Simulation summary

PET-MAD-S 1.6 (machine-learned potential) gives Bi2 Cd1 (I4_122) a min. optical phonon freq. at Γ (imag. as negative) of 23.12 cm⁻¹.
PBE gives Al6 N5 P1 (Cm) (-2% biaxial strain parallel to (001)) a distance from P to its farthest first-shell neighbor of 2.240 Å and a strain perpendicular to the (001) plane of 1.473 %.
LDA predicts that AuAlO2 (R-3m) has a density of 9.829 g/cm3, a mean distance to the closest neighbouring atom of 1.951 Å, an a-axis lattice constant of 2.874 Å and a c-axis length of 18.14 Å.
PBE gives zirconium titanate (ZrTiO4) (I-4m2) (-1% biaxial strain parallel to (001)) (remark: without LO-TO splitting) a highest Γ-point phonon frequency of 656 cm⁻¹. Experimentally, unstrained ZrTiO4 (alloy, Pbcn) has a highest zone-centre phonon of 799 cm⁻¹ (Raman spectroscopy).